First-principles data

## wolframite-type InNbO₄
LDA results
c33: 291 GPa
c44: 69.3 GPa
c66: 68.4 GPa

## Rb₃Ti₃O(PO₄)₃(P₂O₇) (space group Pca2₁), based on the r2SCAN crystal structure
HSE06 with spin-orbit coupling results
computed electronic band gap: 4.34 eV
expt.: band gap 3.54 eV (orthorhombic, UV-Vis diffuse reflectance)

## perovskite KCoF3 (space group Pm-3m)
rev-vdW-DF2 results
mean atomic volume: 13.4 Å^3/atom
expt.: volume 13.49 Å³/atom (diffraction)

## TiCl₄ (space group P2₁/c)
B3LYP results
remark: it relaxed far from the starting structure
mean atomic volume: 138.2 Å^3/atom
expt.: volume 29.62 Å³/atom (150 K, diffraction)

## Al2Mo3O12 (space group P21/c), on the r2SCAN+D4 structure
r²SCAN results
optical permittivity ε_opt: 3.10

## rutile-type NiF₂
r²SCAN results
a: 4.650 Å
c-axis length: 3.069 Å
expt.: a = 4.65, c = 3.08 Å (rutile)

## Nd2Te3 (space group Pnma)
RPBE results
E_f: -1.44 eV atom⁻¹
expt.: Nd2Te3 (phase not stated): formation enthalpy -190 kcal/mol, or -1.65 eV/atom (298 K)

## delafossite PdCrO₂
AM05 results
remark: in its own antiferromagnetic order
net magnetization: 0.00 μB per atom

## CsGdZnTe3 (space group Cmcm), on the r2SCAN+rVV10 structure
HISS results
computed lowest direct bandgap: 2.41 eV
expt.: band gap 2.12 eV (orthorhombic, approximate)

## scheelite-type BaMoO₄
BLYP results
computed lowest direct bandgap: 3.94 eV
expt.: optical gap 4.47 eV (scheelite, powder, ball-milled 30 min at 850 rpm, crystallite size 27 nm, UV-Vis absorption)

## Sr₃Cr₂O₈ (space group R3̄m)
BLYP results
a: 5.717 Å
c-axis length: 20.377 Å
expt.: a = 5.572, c = 20.172 Å (trigonal R-3m, 300 K, powder XRD)

## CsCl-type TiFe
revPBE results
a: 2.971 Å
expt.: a = 2.975 Å (CsCl type)

## full-Heusler Ru₂VGe
r²SCANh results
remark: in its own antiferromagnetic order
net magnetization: 0.00 μB per atom

## Cr5Ge3 (space group I4/mcm)
optB86b-vdW results
remark: in its own antiferromagnetic order
net magnetization: 0.00 μB per atom

## Ba₃Ho₂P₄S₁₆ (space group Pbcn)
vdW-DF3-opt2 results
E_f: -1.25 eV atom⁻¹

## Ag₂VI₃O₁₁ (space group Pbca)
r²SCANh results
mean atomic volume: 14.3 Å^3/atom